In experiments on CuFeSe2 (P-42c), the volume is 21.12 Å³/atom (diffraction). Calculations on CuFeSe2 (P-42m, tetragonal) with DFT-PBE yield a mean atomic volume of 21.4 Å³ per atom.
With HSE06+D3, we obtain for BaN6 (P21/m, monoclinic) a mean atomic volume of 15.9 Å³ per atom.